| Compound | Symmetry | Case | experiment | Method | Remark | Mean atomic volume [Å³/atom] |
|---|---|---|---|---|---|---|
| Cd2SeTe | Pmn21 | - | - | PET-OMat-S (machine-learned potential) | - | 33.0 |
| GaAlN2 | R3m | - | - | MS2 | - | 10.8 |
| Na2LiClBr2 | P3m1 | -1% biaxial strain in the (0001) plane | - | PET-OMat-S (machine-learned potential) | - | 23.5 |
| hexagonal Tl<sub>2</sub>VCS | P-6m2, No. 187 | - | - | PET-OMat-S (machine-learned potential) | - | 20.4 |
| hexagonal ordered Hf<sub>0.25</sub>Zr<sub>0.75</sub> | P6<sub>3</sub>/mmc, No. 194 | (0001) biaxial strain, ε = -0.8% | - | PBEsol | - | 22.0 |
| CeMg2Si2-type BaPd<sub>2</sub>As<sub>2</sub> | - | - | - | vdW-DF-C09 | - | 21.3 |
| Ta3NbN4O4 | Cm | - | - | SevenNet-l3i5 (machine-learned potential) | - | 13.8 |
| SnZnTe2 | P63mc | - | - | PBE | - | 37.5 |
| MoWO5 | I4mm | - | - | MACE-MPA-0 (machine-learned potential) | - | 18.8 |
| anatase-type SnO<sub>2</sub> | - | -1% uniaxial strain parallel to [110] | unstrained SnO2 (P42/mnm): volume 11.92 Å³/atom (diffraction) | PBE | - | 14.6 |
| Pb2SeTe | R3m | - | - | LDA | - | 37.8 |
| cubic Mn<sub>6</sub>Ni<sub>8</sub>Au<sub>8</sub>Si<sub>7</sub> | Fm-3m, No. 225 | - | - | PBE | - | 14.2 |
| tetragonal Hf<sub>2</sub>GeSiS<sub>2</sub> | P-4m2, No. 115 | - | - | r2SCAN | - | 17.0 |
| BaSrZrRuO6 | Pmmm | - | - | PBE | doubtful | 13.8 |
| tetragonal BaLi<sub>2</sub>Se<sub>2</sub> | I4/mmm, No. 139 | - | - | LDA | - | 21.8 |
| orthorhombic CdZn<sub>2</sub>Te<sub>3</sub> | C222<sub>1</sub>, No. 20 | (100) biaxial strain, ε = +2.25% | - | PET-OMAD-S+D3(BJ) (machine-learned potential) | - | 29.3 |
| rhombohedral In<sub>2</sub>CS | R3m, No. 160 | - | - | PBEsol | - | 20.6 |
| rhombohedral Cd<sub>4</sub>ZnS<sub>3</sub>Se<sub>2</sub> | R3m, No. 160 | (0001) biaxial strain, ε = +1.6% | - | MACE-MPA-0 (machine-learned potential) | - | 27.1 |
| hexagonal Co<sub>2</sub>Si | P6<sub>3</sub>/mmc, No. 194 | P = 6 GPa | Co2Si (Pnma) at ambient pressure: volume 10.89 Å³/atom (diffraction) | PET-MAD-S 1.6 (machine-learned potential) | - | 10.1 |
| monoclinic PdNiGeSi | Pm, No. 6 | +1.6% uniaxial strain parallel to [100] | - | PBEsol | - | 13.8 |
| BaSrMnWO6 | F-43m | 4 GPa | - | PBEsol | doubtful | 12.2 |
| monoclinic ordered Sn<sub>0.4</sub>Ge<sub>0.6</sub> | Cm, No. 8 | (001) biaxial strain, ε = +2.25% | - | GFN1-xTB (tight binding) | - | 27.9 |
| orthorhombic TaNF | Cmmm, No. 65 | - | - | MACE-MPA-0 (machine-learned potential) | - | 12.8 |
| orthorhombic InGaSTe | Fmmm, No. 69 | - | - | LDA | doubtful: the k-mesh, or the interpolation on it, may be too coarse | 25.0 |
| rhombohedral SnGeSeTe | R3m, No. 160 | - | - | LDA | - | 26.6 |
| cubic Li<sub>3</sub>In | Fm-3m, No. 225 | +1.5% uniaxial strain parallel to [110] | - | SevenNet-0 (machine-learned potential) | - | 18.4 |
| tetragonal Pb<sub>2</sub>TiRuO<sub>6</sub> | P4/mmm, No. 123 | - | - | MACE-MPA-0 (machine-learned potential) | - | 12.7 |
| S | P3221 | - | S (Fddd): volume 25.76 Å³/atom (298 K, diffraction) | rev-vdW-DF2 | - | 23.4 |
| In | Cmce | - | In (I4/mmm): volume 25.49 Å³/atom (diffraction) | PET-OMat-S (machine-learned potential) | - | 30.3 |
| Ti2TaMoSi4 | Pmm2 | - | - | PET-OMAD-S (machine-learned potential) | - | 14.7 |
| orthorhombic CoNiGe<sub>2</sub> | Pmc2<sub>1</sub>, No. 26 | (100) biaxial strain, ε = +2% | - | PBEsol | - | 13.1 |
| orthorhombic RbGa<sub>3</sub>C<sub>5</sub> | Amm2, No. 38 | - | - | PBE | - | 23.6 |